Computed values

rubidium potassium nickel fluoride (Rb$_{2}$KNi$_{2}$F$_{7}$) (space group I4/mmm)
functional: r2SCAN meta-GGA
magnetic moment: 0.00 μB per atom

zircon-type ScPO$_{4}$, +0.75% strain applied along the [110] axis
functional: PET-OMat-S (machine-learned potential)
volume: 10.8 Å³ per atom
experimental value: unstrained ScPO4 (I41/amd): volume = 10.50 Å³/atom (diffraction)